Computed values

Experiment gives PbSnS3 (orthorhombic, Pnma) a band gap of 1.05 eV. According to HSE06, lead tin sulfide (PbSnS₃) (space group Cmcm, No. 63) has a calculated band-gap energy of 1.6 eV. In the lab, C6H10N22O4 (P-1) at ambient pressure shows a volume of 10.11 Å³/atom (173 K, diffraction). According to r²SCAN+D3(BJ), C₆H₁₀N₂₂O₄ (space group P-1, No. 2) (at a pressure of 1.5 GPa) has a cell volume per atom of 9 Å³ per atom. Experiment gives CdO (Fm-3m) a Debye temperature of 255 K (NaCl structure, diffraction, neutral-atom scattering factors, X-ray Debye-Waller factors). According to PET-OMat-S (machine-learned potential), monteponite (cadmium oxide) has a vL (polycrystal) of 4.793 km/s, a transverse acoustic velocity vT in polycrystalline form of 2.330 km/s and a θD^el of 325.8 K. According to SCAN, zinc beryllium sulfide (ZnBe₂S₃) (space group Cc, No. 9) (remark: doubtful: it includes the strain energy of another functional's geometry) has a formation energy from the elements of -1.1 eV/atom.